DFT results

DFT (PBE) run on Au (Fm-3m) finished: average DOS within approximately ±0.2 eV of the Fermi level = 0.292 states/eV per atom, average band velocity magnitude at EF = 13.27 10⁵ m/s, G_VRH = 18.38 GPa, Young's modulus (Voigt–Reuss–Hill average) = 52.83 GPa, C11 = 154.2 GPa, C12 = 132.6 GPa [experimental value: shear modulus 27.6 GPa (polycrystal, wire, torsional vibration), Young's modulus 80 GPa (fcc, 298 K), C11 186 GPa (fcc), C12 157 GPa (single crystal, 298 K, adiabatic)]
r²SCAN+rVV10 run on 1T-PtTe2, +1% [0001] uniaxial strain finished: theoretical band-gap energy = 0.00 eV [experimental value: PtTe2 (layered 1T, P-3m1): band gap 0.5 eV (monolayer, scanning tunneling spectroscopy)]
B3LYP run on Hg3SeTe2 (I-4m2, No. 119) finished: theoretical Eg (direct) = 0.244 eV
r2SCAN meta-GGA run on Pt2Cu3Al5 (P4/mmm, No. 123), (001) in-plane biaxial strain of -0.75% (remark: doubtful) finished: average DOS within approximately ±0.2 eV of the Fermi level = 0.243 states/eV per atom
TASK run on wurtzite BeSe finished: theoretical Eg (direct) = 5.614 eV [experimental value: BeSe (zincblende, F-43m): smallest direct gap 5.5 eV (direct gap at zone centre)]
PBEsol+D3(BJ) run on As, 2D slab (remark: doubtful: it relaxed to a cell whose proportions differ from the given one's by over 8%) finished: E_vac − EF = 3.93 eV
HSE06@PBE run on SrCaS2 (P4/mmm) finished: theoretical Eg (direct) = 3.572 eV
PBE0@PBE run on InGaS2 (P-6m2, No. 187) finished: theoretical Eg (direct) = 2.471 eV